Computed values

* Ti5Co (space group No. 65): r2SCAN meta-GGA Debye temperature derived from elastic moduli 435.6 K
* SrLa2SnO6 (space group No. 146), +2% biaxial strain in the (0001) plane: HSE06 hybrid DFT (remark: doubtful) hole conductivity effective mass (directional harmonic mean) 1.558 m_0
* WP (space group I41md): DFT-LDA (remark: doubtful: it includes the strain energy of another functional's geometry) total-energy difference E − E_Pnma 8.27 meV/atom
* chalcopyrite BeGeN2: r2SCAN meta-GGA elastic stiffness coefficient c13 140.3 GPa, elastic stiffness coefficient c33 358.1 GPa, elastic stiffness coefficient c44 204.5 GPa, Poisson's ratio (Hill) 0.203, polycrystalline P-wave velocity 9.136 km/s, transverse acoustic velocity vT in polycrystalline form 5.576 km/s
* Ag2TeBr6 (space group R-3): vdW-DF-cx computed smallest valence-to-conduction band gap at the same k-point 1.566 eV
* NaAlAg2Cl6 (space group No. 146), at 6 GPa: GGA-PBEsol Debye temperature derived from elastic moduli 238.8 K
* YCoIn5 (space group No. 123), +1.6% uniaxial strain along [001]: DFT-LDA density of states within about 0.2 eV of the Fermi energy 0.342 states/eV per atom, E_strain 1.875 meV/atom, uniaxial stress σ (positive in tension) 1.812 GPa
* iodine pentafluoride (space group No. 36), +3% biaxial strain in the (001) plane: PET-OMat-S+D3(BJ) (machine-learned potential) volume per atom 17.7 Å³ per atom; vs experiment: unstrained IF5 (C2/c): volume = 15.91 Å³/atom (diffraction)
* Rb3VCO8 (space group No. 8): PET-MAD-S 1.6 (machine-learned potential) (remark: without LO-TO splitting) highest optical phonon frequency at Γ 1555 cm-1
* C9H6AuClN3PS3 (space group No. 2), at 6 GPa: DFT-LDA hole conductivity effective mass (directional harmonic mean) 1.403 m_0
* La3Co2O7 (space group No. 63): r2SCAN meta-GGA net spin moment 0.00 μB per atom
* tin monoxide (space group No. 31), -0.5% biaxial strain in the (100) plane: TASK hole conductivity effective mass (directional harmonic mean) 0.736 m_0